Benchmark for DyAsO4 (I41/amd)

Highest zone-center phonon (calculated without LO-TO splitting)
- expt.: 893 cm⁻¹ (polarised Raman)
- calculated, r2SCANh: 910 cm⁻¹
- calculated, r²SCAN: 890 cm⁻¹

Volume
- expt.: 13.10 Å³/atom (diffraction)
- calculated, MACE-MPA-0 (machine-learned potential): 13.64 Å³/atom
- calculated, r²SCAN: 13.05 Å³/atom
- calculated, GGA-PBE: 13.49 Å³/atom
- calculated, GGA-PBEsol: 13.1 Å³/atom
- calculated, HSE: 13.08 Å³/atom
- calculated, PBEsol+U: 13.14 Å³/atom
- calculated, r2SCANh: 12.96 Å³/atom
- calculated, r2SCAN+rVV10: 12.92 Å³/atom

Lattice constant c
- expt.: 6.307 Å (zircon type)
- calculated, GGA-PBEsol: 6.301 Å

Lattice constant a
- expt.: 7.063 Å (diffraction)
- expt.: 7.074 Å (zircon type)
- expt.: 7.06 Å (diffraction)
- calculated, GGA-PBEsol: 7.065 Å